{"formula": "alpha-GeSe", "sg": "Pnma", "case": "on the r2SCAN+rVV10 structure", "xc": "G0W0 from HSE06", "computed smallest direct gap [eV]": 1.61, "lab value": "smallest direct gap = 1.15 eV (single crystal, room-temperature absorption)"}
{"formula": "perovskite YTiO3", "xc": "revPBE+D3", "m_spin(Ti) [μB]": 0.63, "lab value": "ordered moment = 0.77 μB (powder, for Ti, low temperature, neutron diffraction)"}
{"formula": "LuNi", "sg": "Pnma", "xc": "r2SCAN+D4", "cell volume per atom [Å^3/atom]": 18}
{"formula": "InAs", "xc": "r2SCAN+rVV10", "cohesion energy [eV/atom]": 3.21, "lab value": "cohesive energy = 3.08 eV per atom (with the zero-point energy taken out)"}
{"formula": "Ti5Ge3", "sg": "P6_3/mcm", "xc": "rev-vdW-DF2", "E_form [eV/atom]": -0.7, "lab value": "formation enthalpy = -558 kJ/mol (give or take 0.052, by the third law with an estimated entropy, at 298 K, by Knudsen effusion mass spectrometry)"}
{"formula": "Sn4As3", "sg": "R-3m", "xc": "rVV10", "remark": "without LO-TO splitting", "highest-frequency Γ mode without LO–TO splitting [cm-1]": 159, "lab value": "Sn4As3 (R3m): highest zone-centre phonon = 178 cm⁻¹ (single crystal, polarized Raman)"}
{"formula": "NaCl-type CsF", "xc": "r²SCAN", "cell volume per atom [Å^3/atom]": 27, "lab value": "volume = 27.11 Å³/atom (diffraction)"}
{"formula": "CuN3", "sg": "I41/a", "xc": "PBE0", "E_form [eV/atom]": 0.6, "lab value": "formation enthalpy = 281 kJ/mol"}
{"formula": "CdSiP2", "sg": "I-42d", "xc": "GGA-PBEsol", "remark": "without LO-TO splitting", "highest-frequency Γ mode without LO–TO splitting [cm-1]": 476}
{"formula": "NaCl-type HoN", "xc": "GGA-PBEsol", "lattice constant a [angstrom]": 4.820, "lab value": "a = 4.87 Å (powder)"}
{"formula": "orthorhombic CaCl2", "sg": "Pnnm", "xc": "vdW-DF3-opt2", "lattice constant a [angstrom]": 6.144, "lattice constant b [angstrom]": 6.451, "cell parameter along the c axis [angstrom]": 4.112, "lab value": "a = 6.24, c = 4.2 Å (on the paper's own axes)"}
{"formula": "CsTbCdSe3", "sg": "Cmcm", "xc": "vdW-DF2", "lattice constant a [angstrom]": 4.421, "lattice constant b [angstrom]": 16.355, "cell parameter along the c axis [angstrom]": 11.511, "lab value": "a = 4.261, b = 15.832, c = 11.11 Å (153 K, diffraction, on the paper's own axes)"}
{"formula": "BeAl2O4", "sg": "Pnma", "xc": "MS2", "cell volume per atom [Å^3/atom]": 8, "lab value": "volume = 8.14 Å³/atom (diffraction)"}
{"formula": "type-I clathrate K4Si23", "xc": "vdW-DF3-opt2", "E_form [eV/atom]": 0.0}
{"formula": "shandite-type Co3Sn2S2", "xc": "r2SCAN+D4", "m_spin(Co) [μB]": 0.43, "lab value": "ordered moment = 0.3 μB (rhombohedral shandite, for Co, earlier transport measurements as cited)"}
{"formula": "rhombohedral SbI3", "sg": "R-3", "xc": "vdW-DF3-opt2", "computed smallest direct gap [eV]": 1.94, "lab value": "band gap = 2.3 eV"}
{"formula": "MgBr2", "sg": "P-3m1", "xc": "r2SCAN+rVV10", "cohesion energy [eV/atom]": 3.30, "lab value": "cohesive energy = 3.12 eV per atom (heats of formation)"}
{"formula": "C15 HfMo2", "xc": "HSE", "net magnetic moment μ [μB per atom]": 0.1}
{"formula": "MnNi", "sg": "P4/mmm", "xc": "r2SCAN0", "cell volume per atom [Å^3/atom]": 13, "lab value": "volume = 11.89 Å³/atom (diffraction)"}
{"formula": "LiIn", "sg": "Fd-3m", "xc": "vdW-DF-cx", "elastic constant C33 [GPa]": 40.6, "elastic constant C44 [GPa]": 30.4, "elastic constant C66 [GPa]": 30.4, "lab value": "C44 = 26.36 GPa (single crystal, 293 K, ultrasonic)"}
{"formula": "Ti2AlN MAX phase", "xc": "revPBE", "effective isotropic shear modulus μ [GPa]": 115, "polycrystalline elastic modulus E [GPa]": 275, "isotropic transverse contraction ratio": 0.194, "elastic constant C11 [GPa]": 301, "elastic constant C12 [GPa]": 64.5, "elastic constant C13 [GPa]": 85.4, "lab value": "shear modulus = 120 GPa (speed of sound), Young's modulus = 277 GPa (211 MAX phase), Poisson's ratio = 0.18 (MAX phase, hexagonal)"}
{"formula": "ferrosilite (FeSiO3)", "sg": "Pbca", "xc": "PBE+U", "cell volume per atom [Å^3/atom]": 12, "lab value": "volume = 10.94 Å³/atom (297 K, diffraction)"}
{"formula": "Cs2ZnSn3Se8", "sg": "P212121", "xc": "AM05", "remark": "it relaxed far from the starting structure", "computed bandgap energy [eV]": 1.4, "lab value": "band gap = 2.12 eV (orthorhombic)"}
{"formula": "NiTa2O6", "sg": "P42/mnm", "xc": "vdW-DF-cx", "cell volume per atom [Å^3/atom]": 11, "lab value": "volume = 11.33 Å³/atom (diffraction)"}